## V2O3 (space group Pnma, orthorhombic)
PBE results
D(E) averaged from about 0.4 eV below to about 0.4 eV above E_F: 0.656 states/eV per atom
near-E_F spin polarization: 66.02 %

## cubic SrTiO3 (space group Pm-3m), +2% biaxial strain in the (001) plane, other dimensions held
PET-OMAD-S (machine-learned potential) results
E_strain: 11.73 meV per atom
mean in-plane normal stress in the tension-positive convention: 7.612 GPa

## SrCs3 (space group Pm-3m, cubic)
optB88-vdW results
minimum optical phonon frequency ω_min at the Γ point (imaginary modes negative): 30.48 1/cm

## Hf3ZrO8 (space group P-4m2), -1.5% biaxial strain in the (100) plane
PET-MAD-S 1.6 (machine-learned potential) results
E_strain: 4.873 meV per atom
mean in-plane normal stress in the tension-positive convention: -4.912 GPa

## LiNaP2Se4 (space group Cm, monoclinic)
PBEsol results
ΔE_f: -0.46 eV per atom

## Pb2SeTe (space group P2/m, monoclinic), P4/mmm ordering
GFN1-xTB (tight binding) results
energy relative to the ordered Pm structure: 51.29 meV per atom

## Ni5Pt3CoFe3 (space group Pmm2, orthorhombic), (001) in-plane biaxial strain of +3%
PW91 results
magnetization M: 1.23 μB/atom

## rock-salt CaO (space group Fm-3m)
rigid-ion Morse (force field) results
bulk modulus: 120 GPa
experiment: bulk modulus = 112 GPa (298 K, isothermal)

## FeNiP4 (space group P4/mmm)
PBE results
volume per atom: 13.4 Å3/atom

## Sn2ZnMgO6 (space group R3, rhombohedral)
HSE06 results
computed E_gap: 3.74 eV

## ZrSrO3 (space group P4mm, tetragonal)
HSE06 results
computed E_gap: 5.00 eV

## PbSnSi2O8 (space group Pmmm, orthorhombic), lattice fixed to that of SnGeSi2O8
r²SCAN+rVV10 results
computed E_g^dir: 2.660 eV

## InTe (space group C2/m, monoclinic)
LDA results
remark: doubtful: the gap is so narrow that the bands may be crossed or inverted
computed E_gap: 0.05 eV
experiment: InTe (tetragonal TlSe-type, I4/mcm): band gap = 0.4 eV (77 K, scanning tunnelling spectroscopy)

## full-Heusler Ga2IrLi
PBEsol results
unit cell dimension a: 6.034 Å
density: 10.24 g/cm³
mean NN distance: 2.613 Å
experiment: a = 6.032 Å (295 K, powder X-ray diffraction)

## AgNaSe (space group P4/nmm, tetragonal)
PBEsol results
remark: doubtful: the gap is so narrow that the bands may be crossed or inverted
computed E_g^dir: 0.089 eV

## Sn3Ge3N8 (space group P-6, hexagonal)
LDA results
remark: doubtful
hole conductivity effective mass (directional harmonic mean): 2.248 m_0